Within N12, Cu3 In1 O2(110) surface (space group Cmce) (film 4.6 angstroms in thickness) is found to have an IP of 4.42 eV.
Within HSE, Pd5 Te1(100) surface (space group Cmmm) (film 8.1 angstroms in thickness) is found to have an electronic DOS in a window of about ±0.2 eV centered on the Fermi energy of 0.570 states/eV per atom.
The neutral Ni vacancy in Al9 Cu2 Ni2 Pt2 (space group P-3m1) (calculated in a cell of 45 atoms) was studied in r²SCAN, where its electronic DOS in a window of about ±0.4 eV centered on the Fermi energy equals 0.218 states/eV per atom.
The (010) surface of CaMgAuIn (space group Cmc21) (15.6 Å film) was studied in r²SCAN, where its ⟨dNN⟩ equals 2.832 Å, its height difference between the highest and lowest nuclei in the film equals 14.12 Å and its smallest interatomic separation equals 2.712 Å.
In1 Nb5(110) surface (space group P4/mmm) (film 7.2 angstroms in thickness) was studied in GGA-PBEsol, where its electronic DOS in a window of about ±0.2 eV centered on the Fermi energy equals 1.361 states/eV per atom.
Within rev-vdW-DF2, a Zr-on-Ca substitution in Ba2 Ca1 Sr1 (space group Cm) (site fraction 1/9) (remark: doubtful: a missing or small moment may come from starting with too little spin, or none) is found to have an electronic DOS in a window of about ±0.4 eV centered on the Fermi energy of 1.398 states/eV per atom.
Mo4 Nb1 W5(110) surface (space group P4/mmm) (film 6.7 angstroms in thickness) was studied in GGA-PBEsol, where its electronic DOS in a window of about ±0.2 eV centered on the Fermi energy equals 0.993 states/eV per atom.
Within DFT-LDA, N2 Nb1 Sc1(11-20) surface (space group P6_3/mmc) (film 7.6 angstroms in thickness) (remark: doubtful: it includes the strain energy of another functional's geometry) is found to have an E_surf of 3.41 J/m².
Bi2SnO5 (space group Cmc21) was studied in GGA-PBEsol, where its volume per atom equals 15.5 Å³/atom.
Within r2SCAN+D3(BJ), a 2D sheet of In2 S1 Se1 (space group Pmn2_1) (layer count 1) is found to have a cleaving energy of 0.25 J/m².
Within OFR2, Al1 Ba1 Ge1 Zn2(100) surface (space group I4mm) (film 13.3 angstroms in thickness) is found to have a work function φ of 3.25 eV.
Within optB88-vdW, a neutral Zr interstitial in HfZrC2 (space group P-3m1) (36-atom cell, from the pure elements) (remark: doubtful: it includes the strain energy of another functional's geometry) is found to have an energy of formation of 9.11 eV.
A neutral Ge-on-Sc antisite defect in Ge2 La2 N1 Sc2 (space group I4/mmm) (35-atom supercell, referenced to the pure elements) was studied in r2SCAN+SOC (remark: doubtful: it includes the strain energy of another functional's geometry), where its energy of formation equals 3.36 eV.
A Cu-on-Fe substitution in Fe1 Ta3 W2 (space group P4/mmm) (site fraction 1/4) was studied in GGA-PBEsol, where its energy of substitution equals 0.89 eV.
Within PET-OMat-S+D3(BJ) (machine-learned potential), C6 Ge6 Si1 Sn3 (space group Pm) is found to have a volume per atom of 15.6 Å³/atom.
Within r²SCAN, Al2 Ga2 In1 N5(110) surface (space group I4mm) (film 4.3 angstroms in thickness) is found to have an IP of 4.42 eV.
Within HSE, a neutral Ta vacancy in LiSr3TaO6 (space group R-3c) (44-atom cell, from the pure elements) (remark: doubtful: it includes the strain energy of another functional's geometry) is found to have an energy of formation of 18.42 eV.
Within r2SCAN+rVV10, Ni1 Ru4(010) surface (space group Immm) (film 7.4 angstroms in thickness) is found to have an electronic DOS in a window of about ±0.2 eV centered on the Fermi energy of 1.291 states/eV per atom.
The (010) surface of Rb4Au2O (space group C2/m) (4.3 Å film) was studied in GGA-PBEsol, where its E_surf equals 0.15 J/m².
Cd3 Hg2 S4 Se1(100) surface (space group I-4m2) (film 4.2 angstroms in thickness) was studied in HISS (remark: doubtful: it includes the strain energy of another functional's geometry), where its E_surf equals 0.28 J/m².
Ba1 Cl1 N3 (space group P2_1/m) was studied in HSE06+BSE, where its median ħω of optical transitions equals 8.925 eV.
Within rev-vdW-DF2, a 2D sheet of Ga1 In1 S3 (space group Cmc2_1) (layer count 1) is found to have an IP of 6.92 eV.
Within TM, an In-on-Sn substitution in Ag2 Mg1 Sn1 (space group P4/mmm) (site fraction 1/8) is found to have an electronic DOS in a window of about ±0.4 eV centered on the Fermi energy of 0.294 states/eV per atom.
Co1 Te1 Y3(110) surface (space group P2_1/m) (film 10.4 angstroms in thickness) was studied in DFT-LDA (remark: doubtful: it includes the strain energy of another functional's geometry), where its E_surf equals 1.30 J/m².
Within RS-DDH, a Rh-on-Mo substitution in zinc molybdenum oxide (space group P2/c) (site fraction 1/4) is found to have a theoretical largest Eg near the Fermi energy of 2.014 eV, a theoretical energy of the lowest unoccupied state relative to the highest occupied state of 2.014 eV, a total magnetic moment per cell of 3 μB and a largest atomic spin magnetic moment of 1.266 μB. As measured, ZnMoO4 (P2/c) has an optical gap of 3.17 eV (at an unstated temperature, by optical absorption, on a powder of microcrystals).
Ruddlesden-Popper Sr3Fe2O6(101) surface (film 11.2 angstroms in thickness) was studied in r²SCAN (remark: not the ground state), where its theoretical E_gap equals 0.00 eV.
Within r²SCAN, Au1 Co1 K2 O4(010) surface (space group Amm2) (film 8.8 angstroms in thickness) is found to have a magnetic moment of 0.25 μB/atom.
K1 S2 Se2 Si1 Y1 (space group P2_1) was studied in MACE-MPA-0 (machine-learned potential), where its G_VRH equals 12.03 GPa, its E_Hill equals 30.71 GPa, its highest phonon frequency at q = 0 for the cell used in the calculation equals 509.0 cm⁻¹, its energy of mixing ΔE_mix (reference states: KYSiS4 and KYSiSe4, both in space group P21) equals 0.900 meV atom⁻¹, its VRH Poisson's ratio equals 0.276 and its longitudinal sound velocity vl (polycrystalline) equals 3.449 km s⁻¹.
Within rigid-ion Morse (force field), Ba1 O8 Sr5 Zr1 (space group Immm) is found to have a G_VRH of 38.16 GPa, an E_Hill of 96.39 GPa, a highest phonon frequency at q = 0 for the cell used in the calculation of 674.9 cm⁻¹, an energy of mixing ΔE_mix (reference states: Sr6ZrO8 and Ba6ZrO8, both in space group Fm-3m) of 8.280 meV atom⁻¹, a VRH Poisson's ratio of 0.263 and a longitudinal sound velocity vl (polycrystalline) of 4.964 km s⁻¹.
Within r²SCAN, Cd substituting for Pt in PtTe2 (space group P-3m1) (1 in 9) is found to have an electronic DOS in a window of about ±0.4 eV centered on the Fermi energy of 0.387 states/eV per atom.
Within SCAN, Al1 Ga1 In1 Te3 (space group C2/m) is found to have an electronic DOS in a window of about ±0.4 eV centered on the Fermi energy of 0.353 states/eV per atom.
Within r²SCAN, Cu1 In4 Ni1(101) surface (space group P4/mmm) (film 7.1 angstroms in thickness) is found to have a work function φ of 4.21 eV.